Computed values

tetragonal VFeCo2 in P4/mmm | r²SCAN | average V Bader charge 1.02 e | average Fe Bader charge -0.07 e | average Co Bader charge -0.48 e
monoclinic PaSnBr6 in C2/m | r²SCAN+rVV10 | average Bader volume of Pa 20.8 Å³ | average Bader volume of Sn 23.2 Å³ | average Bader volume of Br 39.5 Å³
rhombohedral NbS2 in R-3m | r²SCAN+rVV10 | imaginary part of the interband dielectric function at 3 eV 2.6 | imaginary part of the interband dielectric function at 5 eV 11
monoclinic Eu2YbNbO6 in P21/c | r²SCAN | Eu-site Vzz -11.1 ×10²¹ V/m² | (Vxx − Vyy)/Vzz at the Eu site 0.42 | magnitude of e²qQ/h at the Eu site 243 MHz | highest Eu NQR frequency 70.6 MHz | Nb-site Vzz -2.04 ×10²¹ V/m² | (Vxx − Vyy)/Vzz at the Nb site 0.67
DyFe2Ge2 in I4/mmm | r²SCAN | first-neighbor distance r(Fe–Ge) 2.45 Å | first-neighbor distance r(Dy–Ge) 3.03 Å
tetragonal LaCeOs2P2O2 in P4mm | r²SCAN | net magnetization 0.00 μB/atom
Cs2NaMo3F12 in R-3m | HSE | calculated smallest direct gap 3.92 eV
orthorhombic Pr2Pd3Ge5 in Ibam | r²SCAN | imaginary part of the interband dielectric function at 0.5 eV 89 | imaginary part of the interband dielectric function at 0.75 eV 57 | imaginary part of the interband dielectric function at 1 eV 35 | imaginary part of the interband dielectric function at 1.25 eV 27 | imaginary part of the interband dielectric function at 1.5 eV 23 | imaginary part of the interband dielectric function at 2 eV 19
WNiP in P-62m | r²SCAN | W 5d electron count per atom (filled states) 5.3 | band center ε_5d − EF of occupied W states -3.53 eV | Ni 3d electron count per atom (filled states) 8.8 | band center ε_3d − EF of occupied Ni states -3.12 eV | P 3p electron count per atom (filled states) 3.6 | band center ε_3p − EF of occupied P states -6.46 eV
orthorhombic Ti3Al in Pmmn | r²SCAN | volume 16.7 Å³/atom; vs observed: Ti3Al (P63/mmc): volume = 16.72 Å³/atom (300 K, diffraction)
triclinic Co2As2O5 in P-1 | r²SCAN+U | E_VBM − E_VBM(opposite spin) 0.07 eV | energy separation between the spin-up and spin-down conduction band minima 0.26 eV
YNiSb2 in P4/nmm | r²SCAN | imaginary part of the interband dielectric function at 3 eV 10 | imaginary part of the interband dielectric function at 5 eV 8.4
Y2CuZn7 in P-4m2 | r²SCAN | NN Zn–Zn separation 2.41 Å | first-neighbor distance r(Cu–Zn) 2.45 Å | first-neighbor distance r(Y–Zn) 3.14 Å
tetragonal ordered Li3Mg0.2Cd0.8 in P4/mmm | r²SCAN | E_form -0.13 eV per atom
cubic AlCr2S4 in Fd-3m | r²SCAN | Al 3p electron count per atom (filled states) 1.6 | Cr 3d electron count per atom (filled states) 4.7 | band center ε_3d − EF of occupied Cr states -3.30 eV | S 3p electron count per atom (filled states) 4.8 | band center ε_3p − EF of occupied S states -4.78 eV
orthorhombic Ti3Pd2In3 in Immm | r²SCAN | bulk modulus B0 116 GPa